Calculated properties

DFT-HSE06 run on Co1 Fe1 Ge1 Re1 in F-43m, cubic finished: net moment = 1.00 μB per atom
WC run on tetragonal TiIr finished: volume = 14.7 Å³ per atom [experiment: volume = 15.21 Å³/atom (diffraction)]
PBEsol+DMFT run on FeS (iron(II) sulfide) in P-6m2, hexagonal (remark: not the ground state) finished: largest lasting moment of a d shell in the paramagnet = 1.839 μB, largest instantaneous moment of a d shell = 2.391 μB, mass enhancement of the quasiparticles = 3.806
DFT-PBEsol run on C8 Hf3 Sc5 in R-3m, rhombohedral, with the lattice vectors of Sc5Hf3N8 finished: density of states within about 0.4 eV of the Fermi level = 0.470 states/eV per atom
DFT-HSE06 run on NaNbO3 (sodium niobate) in P4mm, tetragonal, under +3.6% shear between [001] and [110] finished: calculated band gap = 3.38 eV [experiment: unstrained NaNbO3 (Pbcm): band gap = 3.48 eV]
SCAN+rVV10 run on Hg1 Li2 Se4 Si1 in C2, monoclinic finished: calculated band gap = 2.29 eV
PBEsol+SOC run on Mn1 Pd6 Ta1 in P4/mmm, tetragonal, under 10 GPa finished: calculated band gap = 0.00 eV
PET-OMat-S (machine-learned potential) run on Bi5 Hg2 In1 in Cm, monoclinic (remark: doubtful: it relaxed to a cell whose proportions differ from the given one's by over 8%) finished: volume = 31.8 Å³ per atom
DD-PBE0 run on CdGeI4 in C2/m finished: calculated smallest direct gap = 2.984 eV
DSH run on Al1 Au2 La1 O4 in C2/m, monoclinic finished: calculated band gap = 2.64 eV
DFT-HSE06 run on Ba2 O5 V2 in P4/mmm, tetragonal finished: density of states within about 0.2 eV of the Fermi level = 0.345 states/eV per atom
PET-OMat-S (machine-learned potential) run on Al1 Co3 Ru3 in R3m, rhombohedral (remark: not the ground state) finished: elastic constant C44 = 90.23 GPa, Poisson's ratio (Hill average) = 0.280, longitudinal speed of sound in a polycrystal = 6.062 km/s, transverse speed of sound in a polycrystal = 3.351 km/s, elastic Debye temperature = 475.4 K
DFT-r2SCAN run on In1 N6 Sc5 in P4/mmm, tetragonal finished: calculated band gap = 0.55 eV
DFT-r2SCAN run on Al2 N2 Ti3 V1 in P-6m2, hexagonal finished: density of states within about 0.4 eV of the Fermi level = 0.485 states/eV per atom, energy relative to the P3m1 order = 0.049 meV/atom
PBEsol+D3(BJ) run on AgGaSe2 in P-4m2 finished: calculated band gap = 0.00 eV [experiment: AgGaSe2 (chalcopyrite, I-42d): band gap = 1.8 eV (298 K)]
DFT-PBEsol run on Hf4 Li1 Ru5 in P4/mmm, tetragonal finished: shear modulus (Hill average) = 77.24 GPa, Young's modulus (Hill average) = 203.7 GPa, elastic constant C11 = 337.9 GPa, elastic constant C12 = 120.0 GPa, elastic constant C13 = 108.6 GPa, elastic constant C33 = 330.7 GPa
vdW-DF3-opt1 run on Bi1 O2 Y2 in I4/mmm, tetragonal finished: density of states within about 0.2 eV of the Fermi level = 0.123 states/eV per atom
DFT-r2SCAN run on Ba1 Ir1 O6 Rh1 in P312, trigonal, under 4 GPa (remark: doubtful: the average over energy may be far from the value at the Fermi level itself, and can even change the other way) finished: density of states within about 0.2 eV of the Fermi level = 0.468 states/eV per atom
DFT (LDA) run on WMoS2Te2 in R3m (remark: doubtful: the gap is so narrow that the bands may be crossed or inverted) finished: calculated band gap = 0.10 eV
SCAN+rVV10 run on Ag6 La1 Si2 in P4/mmm, tetragonal finished: density of states within about 0.2 eV of the Fermi level = 0.381 states/eV per atom
DFT-PBEsol run on Al2 In1 Sb3 in Imm2, orthorhombic, under +0.75% shear between [010] and [100] finished: lowest optical phonon at the zone centre (negative if imaginary) = 48.35 cm⁻¹
DFT-PBEsol run on Ag1 K7 O4 in Imm2, orthorhombic finished: volume = 23.4 Å³ per atom
DFT-PBEsol run on Ba1 Ga2 Te4 in Cccm, orthorhombic finished: energy of formation = -0.76 eV per atom
DFT (LDA) run on ordered Mg0.5Cd0.5Se0.5Te0.5 in R3m, rhombohedral finished: calculated smallest direct gap = 0.774 eV